Q: What does HISS+SOC give for a (100) thin film of TlHBr$_2$ (roughly 7 angstroms thick, using the ordered phase's crystallographic axes, outermost bromine atoms replaced by iodine)?
A: The computed VBM–CBM gap is 3.31 eV.

Task: estimate the r2SCAN result for an arsenic substitutional on tellurium (As$_{Te}$) (4-fold site) in Cd$_3$Hg$_3$Se$_2$Te$_4$ [P1] (1 out of 8).
Answer: ΔE$_{sub}$ 1.22 eV

Task: estimate the SOGGA result for Y4Zn3In [R-3m].
Answer: D(E) averaged from about 0.4 eV below to about 0.4 eV above E$_F$ 0.814 states/eV per atom

Task: estimate the HSE06 result for In4GaAl2N7 [Cm].
Answer: a 14.64 Å, lattice parameter b 3.335 Å and c 8.218 Å

Task: estimate the rev-vdW-DF2 result for a two-dimensional crystal of TaSe$_2$ [Cmce] (2L).
Answer: D(E) averaged from about 0.2 eV below to about 0.2 eV above E$_F$ 0.850 states/eV per atom

Task: estimate the r²SCAN+D3(BJ)+SOC result for CaZnSbH [P3m1].
Answer: computed max. energy gap near E$_F$ 1.161 eV and computed electronic gap between occupied and empty levels 1.161 eV

Q: What does r2SCAN give for SrNiGe$_2$ [R-3m]?
A: The a is 4.030 Å, the c is 17.24 Å, the D$_{calc}$ is 5.989 g/cc, the nearest-neighbor distance averaged over all atoms is 2.621 Å and the closest atom–atom distance is 2.443 Å.

Task: estimate the r²SCAN+D3(BJ)-ATM result for a tellurium substitutional on chlorine (Te$_{Cl}$) in rhombohedral YOCl (1 out of 8).
Answer: total magnetic moment per cell 1 μ_B

Task: estimate the EAM (force field) result for Ta4Cu3 [P6/mmm].
Answer: elastic stiffness constant C$_{44}$ 5.01 GPa, ν$_H$ 0.402, polycrystalline longitudinal sound velocity 3.339 km/s, polycrystalline shear wave velocity 1.350 km/s and elastic Debye temperature θ$_D$ 183.1 K

Measurements on MnFeAl2 (alloy, Pm-3m) find a saturation moment per atom of 0.44 μB (2 K, SQUID).
Q: What does optPBE-vdW give for MnFeAl$_2$ [Fm-3m]?
A: The magnetization M is 0.66 μ_B/atom.

Q: What does WC give for Ti$_8$In$_2$C$_3$N$_3$ [P-3m1]?
A: The D(E) averaged from about 0.4 eV below to about 0.4 eV above E$_F$ is 0.344 states/eV per atom.

Task: estimate the r2SCAN result for the (110) facet of Hf$_2$MnIr [P4/mmm] (9.0 Å thick layer) (remark: doubtful).
Answer: D(E) averaged from about 0.2 eV below to about 0.2 eV above E$_F$ 0.463 states/eV per atom

Task: estimate the HSE06 result for the (110) facet of MgRhPdZn [F-43m] (8.6 Å thick layer) (remark: doubtful).
Answer: D(E) averaged from about 0.2 eV below to about 0.2 eV above E$_F$ 0.192 states/eV per atom

Task: estimate the PET-OMat-S (machine-learned potential) result for Ti$_2$V$_{10}$Cr$_3$Mo [Pmmm].
Answer: average volume per atom 13.5 Å3/atom

Q: What does PET-OMat-S (machine-learned potential) give for a neutral Au-on-Cs antisite in CsRbAuP [Amm2] (32-atom cell, from the pure elements)?
A: The ΔE$_f$ is 0.14 eV.

Task: estimate the HISS result for a gold substitutional on iridium (Au$_{Ir}$) in D019 MoIr$_3$ (1 out of 18).
Answer: D(E) averaged from about 0.4 eV below to about 0.4 eV above E$_F$ 0.465 states/eV per atom

Q: What does SCAN+rVV10 give for a tin substitutional on bismuth (Sn$_{Bi}$) in AgBiF$_4$ [I4$_1$md] (1 out of 4)?
A: The total magnetic moment per cell is 1 μ_B and the maximum spin magnetic moment on a single atom is 0.370 μ_B.

Q: What does r2SCAN give for the (101) facet of Au$_5$Zn$_4$Ge [P4/mmm] (6.3 Å thick layer)?
A: The surface energy σ is 0.76 J m-2.

Task: estimate the PET-MAD-S 1.6 (machine-learned potential) result for LaRh$_4$In$_6$ [I-42m].
Answer: frequency of the lowest Γ-point optical mode (negative values denote imaginary frequencies) 38.86 1/cm

Q: What does HISS give for the (11-20) facet of Sc$_4$GaAlN$_2$ [P-6m2] (8.0 Å thick layer)?
A: The WF is 2.79 eV.

Task: estimate the PBEsol result for the (001) surface of Au5Zn2Al2 [C2/m] (10.4 Å film) (remark: doubtful: the cells may differ in a second way, such as a distortion that only some of them made, so their differences needn't come from the stated change).
Answer: surface energy σ 0.78 J m-2

Q: What does PET-MAD-S 1.6 (machine-learned potential) give for Ca$_5$Se$_4$Te [I4/m]?
A: The frequency of the lowest Γ-point optical mode (negative values denote imaginary frequencies) is 78.98 1/cm.

Q: What does LDA give for BaIrIn$_2$ [R3m] (remark: doubtful: it includes the strain energy of another functional's geometry)?
A: The ΔE$_f$ is -0.26 eV/atom.

Q: What does r2SCAN give for the (11-20) facet of Sr$_2$CuSi [R3m] (8.3 Å thick layer)?
A: The D(E) averaged from about 0.2 eV below to about 0.2 eV above E$_F$ is 0.665 states/eV per atom.

Q: What does PBEsol give for a copper substitutional on cobalt (Cu$_{Co}$) in Fe$_6$Co$_2$PdNi$_3$ [P2/m] (1 out of 4)?
A: The D(E) averaged from about 0.4 eV below to about 0.4 eV above E$_F$ is 0.950 states/eV per atom, the spin polarization P close to the Fermi level is -30.94 %, the total magnetic moment per cell is 39.92 μ_B and the maximum spin magnetic moment on a single atom is 2.658 μ_B.

Q: What does r2SCAN give for CdHg$_3$S$_4$ [Amm2]?
A: The D$_{calc}$ is 6.409 g/cc, the nearest-neighbor distance averaged over all atoms is 2.518 Å, the a is 4.227 Å, the lattice parameter b is 10.21 Å, the c is 10.12 Å and the avg. distance from Hg to its 4 NNs is 2.577 Å.

Task: estimate the HSE06 result for the (100) facet of CaRh$_2$GaSi [I4mm] (4.1 Å thick layer) (remark: doubtful: it includes the strain energy of another functional's geometry).
Answer: surface energy σ 1.64 J m-2

In experiments on Al0.8Sc0.2N (alloy, P63mc), the band gap is 5.0 eV (film, absorption edge from spectroscopic ellipsometry).
Task: estimate the DD-r²SCANH result for ScAl4N5 [I-4m2].
Answer: computed max. energy gap near E$_F$ 4.598 eV and computed electronic gap between occupied and empty levels 4.598 eV

Task: estimate the LDA result for MgMn2SnO6 [R3].
Answer: computed electronic gap between occupied and empty levels 0.542 eV

Task: estimate the SevenNet-l3i5 (machine-learned potential) result for RbMnVCl$_6$ [P312] (remark: without LO-TO splitting).
Answer: highest-frequency Γ mode without LO–TO splitting 270 1/cm

Q: What does PBEsol give for the (110) facet of Fe$_3$Pt$_2$Ni$_5$ [P4/mmm] (7.3 Å thick layer)?
A: The magnetization M is 1.22 μ_B/atom.

Task: estimate the HSE06 result for a neutral bismuth-on-palladium antisite (Bi$_{Pd}$) in PtPd$_3$Bi$_8$ [R-3] (vs. pure elements, 24 atoms/cell) (remark: doubtful: it includes the strain energy of another functional's geometry).
Answer: ΔE$_f$ 1.72 eV